Within WC, 1T-palladium ditelluride is found to have a volume of 24.5 Å³/atom. When it is measured, the volume is 23.90 Å³/atom (113 K, diffraction).
Within PBEsol on HSE06 bands+SOC, AlBP2 (P3m1) (uniaxial strain ε = -3% along [1-100]) is found to have an electron mobility at 300 K (mean over directions) of 828.4 cm²/(V s), an electron mobility at 300 K (along the stress) of 425.7 cm²/(V s), an electron mobility at 300 K (across the stress, on average) of 1030 cm²/(V s), a hole mobility at 300 K (mean over directions) of 443.0 cm²/(V s), a hole mobility at 300 K (along the stress) of 846.2 cm²/(V s) and a hole mobility at 300 K (across the stress, on average) of 241.4 cm²/(V s).